Calculated properties

rock-salt YN (-1.6% equibiaxial strain in (110)) was studied in HSE06, where its volume equals 14.2 Å3/atom. In the lab, unstrained YN (Fm-3m) shows a volume of 14.65 Å³/atom (diffraction).

SrTiV2O8 [P-3m1] (input structure in space group P-3) was studied in r²SCAN, where its volume equals 14.6 Å3/atom.